CsYZn₈ in C2/m, monoclinic; DFT (r2SCAN); average DOS within approximately ±0.2 eV of the Fermi level 0.373 states/eV per atom
CuHg₃ in Fm-3m, cubic; DFT (LDA); average DOS within approximately ±0.2 eV of the Fermi level 0.307 states/eV per atom; mean Fermi speed 10.72 10⁵ m/s; relative energy vs. the Pm-3m polymorph 29.83 meV/atom
wurtzite CdSe in P63mc; MACE-MPA-0 (machine-learned potential); average volume per atom 30 A^3/atom; vs measured: volume = 28.05 Å³/atom (diffraction)
La₂FeAlO₆ in Fm-3m, cubic, at 5 GPa; r2SCAN+rVV10; largest local magnetic moment (spin contribution) 3.883 μB
body-centered cubic Ni; DFT (PBEsol); magnetic moment 0.5 μB per atom; vs measured: Ni (bcc, Im-3m): saturation moment per atom = 0.52 μB (film under 3.5 nm thick on GaAs(001))
PbZnSeTe in P3m1; SevenNet-l3i5 (machine-learned potential); average volume per atom 33 A^3/atom
alpha-BiAsO₄; SevenNet-0 (machine-learned potential); average volume per atom 14 A^3/atom; vs measured: volume = 13.35 Å³/atom (diffraction)
rhombohedral Sb₂Se₃ in R-3m, rhombohedral; PET-OMAD-S+D3(BJ) (machine-learned potential); modulus of rigidity (Hill average) 23.17 GPa; VRH Young's modulus 60.13 GPa; C11 82.91 GPa; C12 28.67 GPa; C13 38.46 GPa; C33 68.51 GPa
InAlTe2 in R-3m, -2.4% uniaxial strain along [11-20]; DFT (PBE); average transverse strain 0.842 %
Ru2IrAg in Pmm2, -1% biaxial strain in the (001) plane; DFT (PBEsol); calculated band gap E_g 0.0 eV
MoNb5N6 in Cmmm; SevenNet-0 (machine-learned potential); lowest zone-centre optic mode frequency (negative when imaginary) -136.2 cm^-1
NbWSi₄ in Amm2, orthorhombic, +2.4% biaxial strain in the (010) plane, other dimensions held; DFT (PBEsol); average DOS within approximately ±0.2 eV of the Fermi level 0.604 states/eV per atom; average in-plane stress (σ_xx + σ_yy)/2 (tensile > 0) 9.146 GPa
ThPd₂H₂ in P6/mmm, hexagonal; DFT (PBEsol); average volume per atom 13 A^3/atom
TiO2 in P6222; TPSS (remark: doubtful); directional harmonic mean hole mass ⟨1/m_h*⟩⁻¹ 1.716 m0; vs measured: TiO2 (anatase, I41/amd): hole mass = 0.8 m_e
TiSiC₂ in P3m1, trigonal; AM05; calculated smallest valence-to-conduction band gap at the same k-point 1.211 eV
KRuHf₂O₆ in C2/m, monoclinic; DFT (r2SCAN) (remark: doubtful: it includes the strain energy of another functional's geometry); formation energy from the elements -2.6 eV atom⁻¹